Calculated properties

C5Ta4Y (I4/m)
functional: r²SCAN
average volume per atom: 11.8 Å^3/atom

I2La3Te2 (R-3m)
functional: linear response in PBEsol
electron-phonon coupling constant: 0.53

LaOScSe2 (C2/m)
functional: r²SCAN+rVV10
magnetization M: 0.00 μB/atom

Mn4S8Ta (R-3m)
functional: GGA-PBEsol
theoretical band gap: 0.00 eV

ordered Ta0.5Nb1.5O3 (R-3)
functional: r²SCAN
magnetization M: 0.00 μB/atom

BrI2Pd (C2/c)
functional: HSE
theoretical minimum direct band gap: 0.55 eV

Cr2CsF11 (I222)
functional: r²SCAN+U
average volume per atom: 16.9 Å^3/atom

mcconnellite (CrCuO2)
functional: r²SCAN
average volume per atom: 10.8 Å^3/atom
measured: volume 10.91 Å³/atom (diffraction)

BaTe3Ti (Pnma)
functional: r²SCAN+rVV10
magnetization M: 0.00 μB/atom

O4Pa2S (R-3m)
functional: HSE
theoretical band gap: 2.16 eV

Bi2MnFeO6 (Cm)
functional: r²SCAN+U+rVV10
average volume per atom: 13.1 Å^3/atom

Cs2F6Ge (Fm-3m)
functional: r²SCAN+rVV10
enthalpy of formation: -3.06 eV per atom

KB2C (I4/mmm)
functional: r²SCAN
enthalpy of formation: 0.07 eV per atom

Mn2O4V (Cm)
functional: r²SCAN+U
maximum atomic magnetic moment μ_max: 4.15 Bohr magnetons
μ0M: 0.89 T
E(lowest non-FM order) − E(FM): -17 meV per magnetic atom

HO6Re2 (Amm2)
functional: r²SCAN
density: 7.27 g/cm3
decomposition energy (negative if stable): 34 meV/atom
atomisation energy per atom: 5.42 eV per atom
DOS(EF): 0.31 per eV per atom

Nb3Pd4Sb4 (P-43m)
functional: GGA-PBE
maximum atomic magnetic moment μ_max: 0.59 Bohr magnetons
μ0M: 0.13 T
absolute DOS spin polarization at EF: 62 %
E(lowest non-FM order) − E(FM): 28 meV per magnetic atom